DFT results

Crystal & Space group & Theory & Remark & Result & experimental value \\
\hline
SnAu$_2$K$_2$S$_4$ & P$\bar{1}$ & HSE06 & it relaxed far from the starting structure & lattice parameter a 7.928 angstrom; unit-cell edge length b 10.060 angstrom; cell length c 10.718 angstrom; unit-cell parameter α 57.62 deg; β 67.20 deg; γ 54.11 deg & - \\
Sr2PbO4-type dicadmium stannate & - & BLYP & - & lattice parameter a 5.694 angstrom; unit-cell edge length b 10.294 angstrom; cell length c 3.278 angstrom & a = 5.546, b = 9.888, c = 3.193 Å (diffraction, on the paper's own axes) \\
AsI3 & R-3 & r²SCAN-L & - & lattice parameter a 7.337 angstrom; cell length c 21.616 angstrom & a = 7.18 Å (hR8) \\
Na2Ti6O13 & C2/m & revPBE+D3 & - & lattice parameter a 15.048 angstrom; unit-cell edge length b 3.739 angstrom; cell length c 9.221 angstrom; β 99.01 deg & - \\
Nowotny–Juza CdLiP & - & rVV10 & - & lattice parameter a 6.157 angstrom & a = 6.096 Å (MgAgAs type) \\
beta-CdP2 & P43212 & PBE0 & - & lattice parameter a 5.318 angstrom; cell length c 19.842 angstrom & a = 5.29, c = 19.74 Å (tetragonal, ZnP2 type) \\
bismuth copper selenium oxide & P4/nmm & optB86b-vdW & - & lattice parameter a 3.929 angstrom; cell length c 8.993 angstrom & a = 3.93, c = 8.932 Å (293 K, neutron powder diffraction) \\
thallium bismuth ditelluride & R$\bar{3}$m & optB88-vdW & - & lattice parameter a 4.576 angstrom; cell length c 23.722 angstrom & a = 4.526, c = 23.12 Å (X-ray diffraction) \\
strontium hexaferrite (SrM) & - & LDA & - & lattice parameter a 5.469 angstrom; cell length c 21.847 angstrom & a = 5.918 Å (M-type hexaferrite, sol-gel combustion powder, crystallite size about 98 nm, X-ray powder diffraction) \\
ottemannite Sn2S3 & Pnma & LDA & - & lattice parameter a 8.606 angstrom; unit-cell edge length b 3.754 angstrom; cell length c 13.613 angstrom & a = 8.864, b = 3.747, c = 14.02 Å (diffraction, on the paper's own axes) \\
zircon-type ytterbium vanadate & - & optB86b-vdW & - & lattice parameter a 7.080 angstrom; cell length c 6.257 angstrom & a = 7.034, c = 6.243 Å (tetragonal) \\
HoFeO3 & Pnma & r²SCAN+rVV10 & - & lattice parameter a 5.577 angstrom; unit-cell edge length b 7.540 angstrom; cell length c 5.214 angstrom & a = 5.591, b = 7.602, c = 5.278 Å (diffraction, on the paper's own axes) \\